## AlIn2GaN4 in Cm
LDA results
hole effective mass mh* harmonically averaged over directions: 0.307 m₀
mixing enthalpy with respect to Cm In₃GaN₄ and Cm Al₃GaN₄: 38.08 meV per atom

## Cd₂MgO₃ in P-3m1, neutral cadmium vacancy, simulation box of 24 atoms
LDA results
net magnetic moment of the simulation cell (spin only): 2 μ_B
max. atomic spin moment ms: 0.263 μ_B

## CGe in Cm, antimony substitutional on germanium (site 5 of 5), on 1 of 15 sublattice sites
LDA results
computed largest spacing between adjacent energy levels near the Fermi level: 2.047 eV
computed HOMO-LUMO energy gap ΔEHL: 0.000 eV

## GaMgO₄Sc(11-20) in R3m, 8.3 Å thick layer
SevenNet-0 (machine-learned potential) results
surface energy: 1.13 J/m²

## Ga3P2As in I-4m2, (100) surface, 3.9 Å film
MS2 results
CBM depth below vacuum: 3.50 eV

## Al₄As₂InP₃ in R3m
PBE results
remark: without LO-TO splitting
highest phonon wavenumber at q = 0 (without LO–TO splitting): 440 1/cm

## B3 OZn
PBE results
atomic volume: 12.4 Å³ per atom
measured: OZn (P63mc): volume 11.90 Å³/atom (293 K, diffraction)

## AgCuSn in I4/mmm
LDA results
near-Fermi-level density of states (DOS, window half-width ≈ 0.2 eV): 0.336 states/eV per atom

## Cs2TeCl6 in Fm-3m, Mo substituting for Te, 1 in 4
PBE0 results
remark: doubtful
computed largest spacing between adjacent energy levels near the Fermi level: 2.507 eV
measured: undoped Cs2TeCl6 (Fm-3m): optical gap 3.15 eV (powder, 300 K, UV-vis absorption)

## AsBrZr in P3m1, 2D sheet, layer number N = 1
PET-OMAD-S+D3(BJ) (machine-learned potential) results
cleavage energy Ecl: 0.61 J/m²

## MoS₃Se₃Te₂W₃ in Pm
PBE results
remark: doubtful: it includes the strain energy of another functional's geometry
enthalpy of formation: -0.56 eV/atom

## MgHgSeTe in R3m
SevenNet-0 (machine-learned potential) results
Voigt–Reuss–Hill shear modulus: 10.75 GPa
E_Hill: 29.44 GPa
c11: 54.85 GPa
c12: 30.74 GPa
c13: 28.02 GPa
c33: 55.66 GPa